With AM05, we obtain for cotunnite (PbCl2) [Pnma] a cell volume per atom of 27.0 A^3/atom. Experiment gives it a volume of 25.91 Å³/atom (diffraction).

Calculations on wolframite-type magnesium wolframate [P2/c] with B3LYP (remark: the highest of several in any direction) yield an ω$_{LO}$(Γ) of 921 1/cm.

Calculations on berthierite (FeSb$_{2}$S$_{4}$) with r2SCANh yield a lattice parameter a of 11.672 Å, a b of 3.762 Å and a c-axis lattice parameter of 14.538 Å. As measured, it has a = 11.385, b = 3.765, c = 14.147 Å (orthorhombic berthierite, Pnma setting, powder XRD, on the paper's own axes).

Calculations on NdIr$_{2}$ [Fd$\bar{3}$m] with r²SCAN yield a cell volume per atom of 18.6 A^3/atom. Experiment gives NdIr2 (Fd-3m) a volume of 18.33 Å³/atom (diffraction).

With HSE, we obtain for orthorhombic lead hafnium oxide [Pbam] a cell volume per atom of 14.2 A^3/atom. In the lab, PbHfO3 (Pbam) shows a volume of 14.12 Å³/atom (diffraction).

Calculations on scheelite-type calcium molybdenum oxide with vdW-DF2 yield a B$_{0}$ of 76 GPa. Experimentally, CaMoO4 (I41/a) has a bulk modulus of 83 GPa.

Calculations on BaLa$_{2}$In$_{2}$S$_{7}$ [Pbam] with vdW-DF2 yield a lattice parameter a of 12.018 Å, a b of 12.892 Å and a c-axis lattice parameter of 4.171 Å.

With LAK, we obtain for B1 rubidium chloride a TO phonon frequency at Γ of 132 1/cm. Experimentally, it has a zone-centre TO phonon of 118 cm⁻¹ (single crystal, far-infrared absorption).

With r²SCAN, we obtain for rock-salt zirconium(IV) carbide a cell volume per atom of 13.1 A^3/atom. Measurements on it find a volume of 12.98 Å³/atom (298 K, diffraction).

Calculations on iron trigallide (FeGa$_{3}$) [P4$_{2}$/mnm] with revPBE yield a theoretical min. direct gap of 0.67 eV.

Calculations on CeIn3 [Pm-3m] with r²SCAN yield an E$_{f}$ of -0.55 eV atom⁻¹. Measurements on it find a formation enthalpy of -47.88 kcal/mol (AuCu3 type, 298 K, DTA).

Calculations on spinel LiTi2O4 [Fd-3m] with PBEsol, harmonic, on the crystal relaxed again in that (remark: without LO-TO splitting) yield a top zone-centre optical mode of 627 1/cm. As measured, LiTi2O4 (Fd-3m) has a highest zone-centre phonon of 625.4 cm⁻¹ (film, 294 K, polarised Raman scattering).

With revTPSS, we obtain for chalcopyrite copper gallium ditelluride a lattice parameter a of 6.015 Å and a c-axis lattice parameter of 12.006 Å. In the lab, CuGaTe2 (I-42d) shows a = 6.013, c = 11.92 Å (chalcopyrite).

Calculations on K$_{3}$Ta$_{2}$AsS$_{11}$ [Cc] with B3LYP (remark: it relaxed far from the starting structure) yield a theoretical min. direct gap of 3.28 eV. In experiments on it, the optical gap is 2.21 eV (powder, electronic absorption spectroscopy).

Calculations on Cu$_{3}$Mg(OH)$_{6}$Cl$_{2}$ [P$\bar{3}$m1] with GGA-PBE yield an E$_{f}$ of -1.04 eV atom⁻¹.

Calculations on hübnerite (manganese tungsten oxide) with vdW-DF-cx yield a theoretical bandgap of 1.19 eV.